{"compound": "Ru2W3C2N3", "space_group": "P-6m2, no. 187", "method": "PBEsol", "net spin moment [μ_B/atom]": 0.04}
{"compound": "CaAg2Sn", "space_group": "P4/mmm, no. 123", "method": "HSE06", "remark": "doubtful", "mean Fermi speed [10⁵ m/s]": 9.914}
{"compound": "Al3P2As", "space_group": "Imm2, no. 44", "system": "(001)-plane biaxial strain: -1.6%", "method": "PBEsol", "average volume per atom [Å^3/atom]": 21.0}
{"compound": "Ta3Te4", "space_group": "P63/m", "method": "PBEsol", "heat of formation [eV/atom]": -0.31}
{"compound": "Li2Ba2ZrS5", "space_group": "C2/m", "method": "PBEsol", "average volume per atom [Å^3/atom]": 22.5}
{"compound": "Mg2Pb2SeTe3", "space_group": "P-4m2, no. 115", "method": "LDA", "computed Eg [eV]": 0.78}
{"compound": "MnCuGa", "space_group": "P63/mmc, no. 194", "method": "PBEsol", "polycrystalline transverse sound velocity [km/s]": 2.966, "Debye temperature ΘD from the average sound velocity [K]": 421.8}
{"compound": "Li2CaOS", "space_group": "P4/mmm, no. 123", "method": "r2SCAN", "average volume per atom [Å^3/atom]": 14.5}
{"compound": "PbSn4O9", "space_group": "C2, no. 5", "method": "r²SCAN+rVV10", "hole conductivity effective mass (directional harmonic mean) [m_0]": 1.924}
{"compound": "Na2SnTeO6", "space_group": "R-3, no. 148", "method": "CAM-B3LYP+SOC", "average volume per atom [Å^3/atom]": 11.4, "experimental value": "Na2SnTeO6 (P21/c): volume 11.35 Å³/atom (diffraction)"}
{"compound": "NaRbO2", "space_group": "Imm2, no. 44", "method": "LDA", "conduction-band effective mass [m_0]": 0.67}
{"compound": "phosphorus(V) fluoride", "space_group": "P63/mmc, no. 194", "method": "HSE06+D3", "computed Eg [eV]": 10.02}
{"compound": "SrLi2GeS2Se2", "space_group": "C2, no. 5", "system": "+2% biaxial strain parallel to (001), zero out-of-plane strain", "method": "r²SCAN+D3(BJ)", "mean high-frequency relative permittivity": 4.812, "polarization-averaged long-wavelength refractive index": 2.194}
{"compound": "Tl2FBr", "space_group": "R-3m, no. 166", "method": "DD-RSH-CAM", "computed Eg [eV]": 3.00}
{"compound": "Ca2AuAs", "space_group": "R3m, no. 160", "method": "evGW0@r²SCAN", "computed lowest direct bandgap [eV]": 1.071}
{"compound": "NbVP", "space_group": "P-62m, no. 189", "method": "LDA", "remark": "doubtful: it includes the strain energy of another functional's geometry", "heat of formation [eV/atom]": -0.98}
{"compound": "Pb3S2Se", "space_group": "Cmcm, no. 63", "method": "PET-OMAD-S (machine-learned potential)", "polycrystalline shear modulus in the Voigt-Reuss-Hill approximation [GPa]": 23.97, "Young's modulus E in the Hill approximation [GPa]": 62.29, "Poisson's ratio νH in the Hill approximation": 0.300, "vL (polycrystal) [km/s]": 3.247, "polycrystalline transverse sound velocity [km/s]": 1.737, "Debye temperature ΘD from the average sound velocity [K]": 193.4}
{"compound": "TaNbAsBi", "space_group": "Pc, no. 7", "method": "PET-OMAD-S (machine-learned potential)", "average volume per atom [Å^3/atom]": 19.8}
{"compound": "In3Al2P4N", "space_group": "Imm2, no. 44", "method": "r2SCAN", "remark": "doubtful", "average κL at 300 K [W/mK]": 15.83, "average κL at 300 K (isotopically pure) [W/mK]": 15.86}
{"compound": "Hf4C3N", "space_group": "Cmmm, no. 65", "method": "LDA", "heat of formation [eV/atom]": -1.38}
{"compound": "Ga2GeSe", "space_group": "I-42d, no. 122", "method": "HSE06", "computed lowest direct bandgap [eV]": 1.101}
{"compound": "tetradymite (Bi2Te2S)", "space_group": "R-3m", "system": "+3.38% shear strain between [1-100] and [0001]", "method": "LDA", "computed Eg [eV]": 0.00, "experimental value": "unstrained Bi2Te2S (R-3m): band gap 0.22 eV (polycrystal, from the Seebeck coefficient against temperature)"}
{"compound": "K5AuO2Se", "space_group": "P4/mmm, no. 123", "system": "cell parameters taken from K5AuO2Te", "method": "HSE03+SOC", "computed Eg [eV]": 2.25}
{"compound": "CuNiP", "space_group": "F-43m, no. 216", "method": "HSE12s", "electronic density of states near the Fermi level (within about 0.2 eV) [states/eV per atom]": 0.400, "mean Fermi speed [10⁵ m/s]": 9.368}
{"compound": "BaPbF2Br2", "space_group": "P4mm", "method": "PBEsol", "polycrystalline shear modulus in the Voigt-Reuss-Hill approximation [GPa]": 16.38, "Young's modulus E in the Hill approximation [GPa]": 44.13, "stiffness matrix element C11 [GPa]": 74.78, "stiffness matrix element C12 [GPa]": 33.99, "stiffness matrix element C13 [GPa]": 39.59}
{"compound": "SrNiSi2", "space_group": "R-3m", "method": "r2SCAN", "minimum optical phonon frequency ω_min at the Γ point (imaginary modes negative) [cm^-1]": 126.2, "basal-plane ρe-ph at 300 K [μΩ-cm]": 12.65, "phonon contribution to the c-axis resistivity at 300 K [μΩ-cm]": 29.68, "total EPC strength λ": 0.277, "electron mean free path at 300 K [nm]": 11.58}
{"compound": "Zr4C5", "space_group": "I4/m, no. 87", "method": "PBEsol", "stiffness matrix element C33 [GPa]": 377.1, "stiffness matrix element C44 [GPa]": 75.97, "Poisson's ratio νH in the Hill approximation": 0.294, "vL (polycrystal) [km/s]": 7.168, "polycrystalline transverse sound velocity [km/s]": 3.871, "Debye temperature ΘD from the average sound velocity [K]": 533.3}
{"compound": "Ba4SeTe3", "space_group": "Cmmm, no. 65", "system": "+1.6% biaxial strain parallel to (001), zero out-of-plane strain", "method": "r2SCAN", "minimum optical phonon frequency ω_min at the Γ point (imaginary modes negative) [cm^-1]": 44.96, "mean high-frequency relative permittivity": 5.108, "polarization-averaged long-wavelength refractive index": 2.260}
{"compound": "SrGeNb2O8", "space_group": "C2/m, no. 12", "system": "(001)-plane biaxial strain: -3%", "method": "PBEsol", "remark": "without LO-TO splitting", "highest phonon wavenumber at q = 0 (without LO–TO splitting) [cm^-1]": 896}
{"compound": "ScRhCuSi2", "space_group": "F222, no. 22", "method": "PBEsol", "computed Eg [eV]": 0.00}
{"compound": "SrNbP2O8", "space_group": "C2/m, no. 12", "method": "PBEsol", "remark": "without LO-TO splitting", "highest phonon wavenumber at q = 0 (without LO–TO splitting) [cm^-1]": 1171}
{"compound": "AsNO", "space_group": "Cc, no. 9", "system": "cell parameters taken from PNO", "method": "GLLB-SC", "computed Eg [eV]": 5.04}